{"formula": "Sn2PbSi", "sg": "Pmm2", "case": "cell parameters taken from Sn2GeSi", "xc": "DFT (PBE)", "avg. NN distance r_NN [angstrom]": 2.605, "mean distance between the lead site and the 4 closest atoms [angstrom]": 2.679}
{"formula": "Mg2Pd3O8", "sg": "P63mc", "case": "sheared by +3.38% between the [1-100] and [0001] axes", "xc": "PBE0@PBE", "computed E_gap [eV]": 3.22}
{"formula": "InGaAl2O6", "sg": "R3", "xc": "SevenNet-l3i5 (machine-learned potential)", "K_0 [GPa]": 194}
{"formula": "CoCu3", "sg": "Cmmm", "xc": "rSCAN", "net magnetization [Bohr magnetons per atom]": 0.45}
{"formula": "fluorite hafnium oxide", "xc": "DFT (PBEsol)", "cell volume per atom [Å³/atom]": 10.5, "measured": "volume = 11.15 Å³/atom (diffraction)"}
{"formula": "SrCo2O3", "sg": "Cmmm", "case": "(010)-plane biaxial strain: -0.8%", "xc": "DFT (PBE)", "net magnetization [Bohr magnetons per atom]": 0.54}
{"formula": "Sn2Ge2P2IBr", "case": "two-dimensional crystal, biaxially strained in plane by +0.75%", "xc": "DFT (PBEsol)", "remark": "doubtful: the k-points may have missed a band edge, or a crossing of bands", "m_e* [m_e]": 0.31}
{"formula": "PdNiGe2", "sg": "P4mm", "xc": "DFT (PBE)", "remark": "doubtful: it includes the strain energy of another functional's geometry", "formation energy from the elements [eV atom⁻¹]": -0.26}
{"formula": "zinc-blende HfC", "sg": "F-43m", "xc": "SevenNet-0 (machine-learned potential)", "K_0 [GPa]": 162, "measured": "HfC (Fm-3m): bulk modulus = 241 GPa (298 K)"}
{"formula": "Sn2Ge3Pb3", "sg": "Pm", "xc": "SevenNet-0 (machine-learned potential)", "formation energy from the elements [eV atom⁻¹]": 0.20}
{"formula": "InBNSb", "sg": "P3m1", "case": "(11-20)-plane biaxial strain: +1.5%", "xc": "DFT (PBE)", "cell volume per atom [Å³/atom]": 18.1}
{"formula": "SrBaTi2O6", "sg": "P4/mmm", "case": "(001)-plane biaxial strain: +2%", "xc": "PBE0", "computed E_gap [eV]": 3.93, "measured": "Ba0.5Sr0.5TiO3 (alloy, Pm-3m): optical gap = 3.05 eV (film, spin-coated at 5500 rpm on Si(100), annealed 850 C, reflectance Tauc plot)"}
{"formula": "ScTaSe2Te2", "sg": "P3m1", "xc": "rev-vdW-DF2", "remark": "doubtful: the k-mesh, or the interpolation on it, may be too coarse", "density of electronic states g(E) within roughly 0.2 eV on either side of the Fermi level [states/eV per atom]": 0.650}
{"formula": "Ti5Cr2N7", "sg": "C2/m", "case": "C2/m order with 48% unlike pairs", "xc": "revPBE", "density of electronic states g(E) within roughly 0.4 eV on either side of the Fermi level [states/eV per atom]": 0.394, "spin polarization near E_F [%]": -20.94, "largest single-site spin moment (m_max) [μ_B]": 1.607}
{"formula": "CsMnAuF6", "sg": "Imma", "xc": "DFT (r2SCAN)", "net magnetization [Bohr magnetons per atom]": 0.40}
{"formula": "4H-silicon carbide", "case": "(0001)-plane biaxial strain: -0.8%", "xc": "DFT (PBE)", "cell volume per atom [Å³/atom]": 10.4, "measured": "unstrained SiC (R3m): volume = 10.33 Å³/atom (diffraction)"}
{"formula": "β-zinc pyrovanadate", "sg": "C2/m", "case": "-3.6% uniaxial deformation along [100]", "xc": "DFT (r2SCAN)", "uniaxial stress (tension positive) [GPa]": -3.096}
{"formula": "In3AlP3As", "sg": "Amm2", "xc": "DFT (PBE)", "D_calc [g/cm^3]": 5.415, "avg. NN distance r_NN [angstrom]": 2.652, "a-axis lattice constant [angstrom]": 3.853, "lattice constant b [angstrom]": 10.98, "c-axis length [angstrom]": 7.816, "mean distance between the arsenic site and the 6 closest atoms [angstrom]": 2.799}
{"formula": "TiSiC2", "sg": "P3m1", "case": "-1.5% biaxial strain in the (11-20) plane", "xc": "MACE-MPA-0+D3(BJ) (machine-learned potential)", "cell volume per atom [Å³/atom]": 11.3}
{"formula": "HfTiO4", "sg": "P21", "case": "+3% uniaxial strain along [001]", "xc": "PET-OMat-S (machine-learned potential)", "energy difference ΔE with respect to the unstrained lattice [meV per atom]": 7.488, "uniaxial stress (tension positive) [GPa]": 7.200}
{"formula": "Hg2AuBi", "sg": "F-43m", "case": "P = 3 GPa", "xc": "r2SCAN+rVV10", "density of electronic states g(E) within roughly 0.2 eV on either side of the Fermi level [states/eV per atom]": 0.483, "mean magnitude of the group velocity on the Fermi surface [10⁵ m/s]": 8.432}
{"formula": "WMoO6", "sg": "P21/m", "case": "at 12 GPa", "xc": "DFT (PBE)", "computed E_gap [eV]": 0.18}
{"formula": "Pt2S2SeTe", "sg": "C2/m", "xc": "r2SCAN+D3(BJ)", "shortest Te nearest-neighbour distance [angstrom]": 2.623, "d_max from Te to its first coordination shell [angstrom]": 2.681}
{"formula": "ordered LaI1.5Br1.5", "sg": "P-6", "case": "(11-20)-plane biaxial strain: -3%", "xc": "DFT (PBEsol)", "computed E_gap [eV]": 2.43}